orthorhombic SrAl2Te4 [No. 66] was studied in r2SCAN (remark: without LO-TO splitting), where its maximum zone-center phonon frequency (no LO-TO splitting) equals 361 1/cm. Heusler TiCo2Al [Fm-3m] was studied in r2SCAN (remark: without LO-TO splitting), where its maximum zone-center phonon frequency (no LO-TO splitting) equals 352 1/cm. tetragonal AgInTe2 [No. 122] was studied in r2SCAN (remark: without LO-TO splitting), where its maximum zone-center phonon frequency (no LO-TO splitting) equals 164 1/cm. Measurements on it find a highest zone-centre phonon of 168 cm⁻¹ (far-infrared reflectivity). Within SevenNet-0 (machine-learned potential), trigonal Hf2Zr3N4 [No. 164] (remark: without LO-TO splitting) is found to have a maximum zone-center phonon frequency (no LO-TO splitting) of 524 1/cm. Within CHGNet 0.3.0 (machine-learned potential), monoclinic Al2In2PAs3 [No. 12] (+1.2% biaxial strain parallel to (001)) (remark: without LO-TO splitting) is found to have a maximum zone-center phonon frequency (no LO-TO splitting) of 357 1/cm. tetragonal Ba6InGaO10 [No. 121] was studied in r2SCAN (remark: without LO-TO splitting), where its maximum zone-center phonon frequency (no LO-TO splitting) equals 627 1/cm. cubic Pt3Pb [No. 221] (cell parameters taken from Pt3Al) was studied in PET-MAD-S 1.6 (machine-learned potential) (remark: without LO-TO splitting), where its maximum zone-center phonon frequency (no LO-TO splitting) equals 224 1/cm. orthorhombic Sn2S3Se [No. 46] (-1% biaxial strain parallel to (001)) was studied in r2SCAN (remark: without LO-TO splitting), where its maximum zone-center phonon frequency (no LO-TO splitting) equals 317 1/cm.